DFT results

| Crystal | Symmetry | Theory | Result | expt. |
|---|---|---|---|---|
| TiAu2 | I4/mmm | PBE+D3 | a 3.414 angstrom; unit-cell parameter c 8.508 angstrom | a = 3.419 Å |
| Ba2 In1 Te5 Y1 | Cmc2$_{1}$ | r²SCAN+rVV10 | a 4.545 angstrom; lattice constant b 20.228 angstrom; unit-cell parameter c 14.189 angstrom | a = 4.514, b = 20.087, c = 14.093 Å (153 K, diffraction, on the paper's own axes) |
| Heusler Co$_{2}$FeSi | - | r²SCAN+D4 | a 5.585 angstrom | a = 5.64 Å (298 K) |
| half-Heusler LiCdP | F-43m | vdW-DF-cx | a 6.072 angstrom | a = 6.089 Å (powder X-ray diffraction) |
| L12 ScAl$_{3}$ | - | optB86b-vdW | a 4.090 angstrom | a = 4.103 Å (L12 ordered cubic, 300 K) |
| alpha-MoSi2 | I4/mmm | HSE06+D3 | a 3.146 angstrom; unit-cell parameter c 7.712 angstrom | a = 3.2, c = 7.861 Å (tetragonal CaC2 type) |
| In4 Te3 | Pnnm | r²SCAN0 | a 12.928 angstrom; lattice constant b 16.294 angstrom; unit-cell parameter c 4.405 angstrom | a = 12.756, b = 15.63, c = 4.441 Å (diffraction, on the paper's own axes) |
| scheelite-type PbWO$_{4}$ | I4$_{1}$/a | BLYP | a 5.607 angstrom; unit-cell parameter c 12.478 angstrom | a = 5.44, c = 12.01 Å (tetragonal) |
| Ti$_{3}$AlC$_{2}$ MAX phase | - | r²SCAN0 | a 3.051 angstrom; unit-cell parameter c 18.505 angstrom | a = 3.08 Å (powder XRD) |
| CsCl-type CsBr | - | vdW-DF-cx | a 4.253 angstrom | a = 4.29 Å (CsCl type) |
| rhombohedral Sb$_{2}$Te$_{3}$ | R$\bar{3}$m | vdW-DF2 | a 4.514 angstrom; unit-cell parameter c 32.722 angstrom | a = 4.25, c = 30.48 Å (hexagonal) |
| rock-salt CaO | - | PBE+D3 | a 4.783 angstrom | a = 4.811 Å |
| Heusler Pd$_{2}$ZrIn | - | PBE0 | a 6.575 angstrom | a = 6.536 Å (L2_1 Heusler, polycrystal, powder XRD) |
| Ti2InC | P63/mmc | BEEF-vdW | a 3.147 angstrom; unit-cell parameter c 14.225 angstrom | a = 3.13, c = 14.06 Å (MAX phase) |
| Bi2 Mn1 Te4 | R$\bar{3}$m | DFT (PBE) | a 4.346 angstrom; unit-cell parameter c 42.772 angstrom | a = 4.328, c = 40.912 Å (single crystal, single-crystal X-ray diffraction) |
| Ge1 Mg2 Se4 | Pnma | B3LYP | a 13.716 angstrom; lattice constant b 7.981 angstrom; unit-cell parameter c 6.418 angstrom | - |